Computed values

Q: What does DFT-PBE give for TaW (Pm-3m)?
A: The ΔHf is -0.09 eV per atom.

Task: estimate the DFT (LDA) result for Ta2HfN3 (P-6, No. 174).
Answer: density 14.13 g/cm3, average nearest-neighbor distance ⟨dNN⟩ 2.075 Å, lattice constant a 5.211 Å, c 2.910 Å and mean distance between the hafnium site and the 6 closest atoms 2.197 Å

Q: What does DFT (LDA) give for BaSe3 (P-421m)?
A: The atomic volume is 26.1 Å^3/atom.
When BaSe3 (P-421m) is measured, the volume is 28.15 Å³/atom (diffraction).

Task: estimate the GW (G0W0@PBE) result for tetragonal PTO (P4mm, No. 99).
Answer: calculated E_gap 3.82 eV

Q: What does PET-OMat-S (machine-learned potential) give for Sn3Ge4S7 (C2/m, No. 12)?
A: The lowest Γ-point phonon frequency excluding acoustic modes (imaginary reported as negative) is -95.95 cm^-1.

Q: What does revPBE give for Li4Au2CdSn (R3m, No. 160)?
A: The ΔHf is -0.47 eV per atom.

Q: What does DFT (r2SCAN) give for Cd3SSeTe (P3m1, No. 156)?
A: The atomic volume is 29.7 Å^3/atom.

Q: What does DFT-PBEsol give for Ga2Se3 (R-3c) (at 1 GPa)?
A: The Fermi-level density of states is 0.015 states/eV per atom.

Task: estimate the PBE+U result for CsFe4O5F (C2/m, No. 12).
Answer: largest local magnetic moment (spin contribution) 4.150 μB

Q: What does DFT-PBEsol give for TaNbO5 (P1) (P1 order with 67% unlike pairs) (remark: doubtful: the cells may differ in a second way, such as a distortion that only some of them made, so their differences needn't come from the stated change)?
A: The total-energy difference E − E(ordered Pm) is -3.142 meV/atom.

Task: estimate the rVV10 result for ordered Ge0.5Si0.5CrSe3 (R3, No. 146) (remark: without LO-TO splitting).
Answer: highest phonon wavenumber at q = 0 (without LO–TO splitting) 429 cm^-1

Task: estimate the DFT-PBE result for MgS2 (R-3m, No. 166) (sheared by +4.5% between the [0001] and [1-100] axes).
Answer: calculated Eg (direct) 1.063 eV

Task: estimate the DFT (r2SCAN) result for Na2FeInF7 (Imma, No. 74).
Answer: total magnetic moment per atom 0.00 μB per atom

Q: What does DFT-PBEsol give for In4N3F3 (C2, No. 5)?
A: The ΔHf is -0.92 eV per atom.

Q: What does DFT-PBEsol give for a 2D sheet of CoCrS2Br2 (biaxially strained in plane by +1.6%) (remark: doubtful)?
A: The electronic density of states near the Fermi level (within about 0.2 eV) is 0.241 states/eV per atom and the near-EF spin polarization is 26.62 %.

Q: What does SevenNet-l3i5 (machine-learned potential) give for NaInRe2O8 (I-4, No. 82)?
A: The atomic volume is 16.8 Å^3/atom.